First-principles data

At the PBEsol level, the (001) surface of Pd2Ni3 (Immm) (6.6 Å film) shows a surface energy per unit area of 1.93 J/m².
According to PBEsol, triclinic C₃GePb₂SiSn (No. 1) has a mean interatomic distance between lead and its 3 nearest neighbouring atoms of 2.357 Å.
According to AM05, the (112̄0) facet of trigonal Al₂InSb₃ (No. 156) (4.5 Å thick film) (remark: doubtful: it includes the strain energy of another functional's geometry) has a surface energy per unit area of 0.43 J/m².
At the PBE level, cubic ordered Ba₀.₅Sr₀.₅TiO₃ (No. 225) shows a D_calc of 5.502 g/cm³, an average nearest-neighbor distance of 2.153 Å, a unit cell dimension a of 7.953 Å, a mean interatomic distance between strontium and its 12 nearest neighbouring atoms of 2.812 Å and a mean interatomic distance between barium and its 12 nearest neighbouring atoms of 2.812 Å.
At the PBEsol level, orthorhombic NbO₈TiW₂ (No. 47) shows a density of electronic states g(E) within roughly 0.4 eV on either side of the Fermi level of 0.482 states/eV per atom.
According to MACE-MPA-0+D3(BJ) (machine-learned potential), Mg6TeSeO12 (R-3) has a volume of 10.8 Å³ per atom.
At the rigid-ion Morse (force field) level, the (11-20) surface of MgZnO2 (P3m1) (4.9 Å film) shows a surface energy per unit area of 1.27 J/m².
According to r²SCAN, TaNb4VN6 (Amm2) has an E_f of -1.31 eV/atom.
At the r²SCAN level, the (001) facet of orthorhombic CN₂Ti₃ (No. 71) (18.0 Å thick film) shows a work function Φ of 2.83 eV.
At the PBE level, CdHgS2 (R3m) shows a theoretical E_g (direct) of 0.212 eV.
According to MACE-MPA-0 (machine-learned potential), orthorhombic Al₄AuCu (No. 67) has an E_f of -0.15 eV/atom.
According to PBE, the (11-20) surface of TiMoC (P3m1) (6.0 Å film) has an average nearest-neighbor distance of 2.050 Å, a vertical distance between the film's topmost and bottommost nuclei of 4.540 Å and a shortest nearest-neighbor distance of 1.978 Å.
At the PBEsol level, a substitutional nitrogen impurity at the oxygen site (N_O) (site 5 of 6) in tetragonal ordered W₀.₇₅Mo₀.₂₅O₃ (No. 99) (x_N = 8.33%) shows a total magnetic moment per cell of 0.926 μB.
At the PBE level, Fe2SeTe (P-6m2) shows a unit cell dimension a of 4.000 Å, a lattice constant c of 5.057 Å, a D_calc of 7.542 g/cm³, an average nearest-neighbor distance of 2.521 Å and a shortest nearest-neighbor distance of 2.409 Å.
According to PBEsol, a substitutional lutetium impurity at the lanthanum site (Lu_La) in rhombohedral LaRbS₂ (No. 166) (1 in every 7 substituted) has a theoretical largest eigenvalue gap in the neighborhood of the Fermi level of 2.444 eV and a theoretical E_LUMO − E_HOMO of 2.444 eV. As measured, LaRbS2 (R-3m) has a band gap of 3.84 eV (doped, band edge in photoluminescence excitation).
At the rev-vdW-DF2 level, a sheet of Ge2NCl (Pmn21) (2 layers) shows a theoretical band gap E_g of 0.96 eV.
According to PBE, LiAg (I41/amd) has a D_calc of 5.798 g/cm³, an average nearest-neighbor distance of 2.807 Å, a unit cell dimension a of 3.970 Å, a lattice constant c of 8.345 Å, a mean interatomic distance between lithium and its 12 nearest neighbouring atoms of 2.855 Å and a mean interatomic distance between silver and its 12 nearest neighbouring atoms of 2.855 Å. Experimentally, it has a = 3.961, c = 8.283 Å (powder diffraction). Experimentally, LiAg (CsCl type, Pm-3m) has a density of 5.99 g/cm³.
According to SevenNet-0 (machine-learned potential), rhombohedral ordered Cd₀.₇₅Zn₀.₂₅Te₀.₇₅Se₀.₂₅ (No. 160) has a volume of 32.9 Å³ per atom.
At the PBEsol level, the (100) surface of TaWMo (Fmm2) (7.9 Å film) shows a surface energy per unit area of 3.80 J/m².
According to rev-vdW-DF2, the (112̄0) facet of trigonal BInNSb (No. 156) (7.2 Å thick film) has an electron affinity χ of 4.26 eV.
At the PBE level, the (010) surface of MnNiP (Pnma) (6.9 Å film) shows a work function Φ of 4.37 eV.
According to PBEsol, the (112̄0) facet of rhombohedral CoIrSi₄ (No. 166) (5.8 Å thick film) has a density of electronic states g(E) within roughly 0.2 eV on either side of the Fermi level of 0.524 states/eV per atom.
According to MACE-MPA-0 (machine-learned potential), rock-salt ScC (Fm-3m) has an ω_max(Γ) of the simulation cell of 500.4 cm-1.
According to PBE, the neutral germanium vacancy (V_Ge) in tetragonal germanium dioxide (No. 141) (calculated in a cell of 30 atoms) has a total magnetic moment per cell of 4 μB and a max. atomic spin moment m_s of 0.397 μB.